| Crystal | Space group | Case | Theory | Result | observed |
|---|---|---|---|---|---|
| cubic GeO<sub>2</sub> | No. 225 | - | SevenNet-0 (machine-learned potential) | energy relative to the Fd-3m structure 471.0 meV/atom | - |
| cubic Pt-In compound PtIn<sub>2</sub> | No. 225 | - | PBEsol | volume 21.5 Å³/atom | volume = 21.48 Å³/atom (diffraction) |
| Sc2InYN4 | Cmmm | - | PET-OMat-S (machine-learned potential) | bulk modulus 168 GPa | - |
| CoBr2 | - | sheet, +1.6% uniaxial strain along a shortest lattice vector | WC | density of states within about 0.2 eV of the Fermi level 1.614 states/eV per atom; spin polarisation near the Fermi level -84.42 %; largest spin moment on one atom 2.390 μB | - |